* Sb2Se2Te in #160: PBE+D3(BJ) ρ 6.301 g/cm3, average nearest-neighbour interatomic distance 2.909 Å, unit-cell edge length a 4.106 Å, cell length c 28.64 Å, mean distance between the antimony site and the 6 closest atoms 2.941 Å [experiment: a = 4.112, c = 29.495 Å (diffraction)]
* Ga2AlPAs2 in P3m1: PBE elastic stiffness c13 31.21 GPa, elastic stiffness c33 141.1 GPa, elastic stiffness c44 38.20 GPa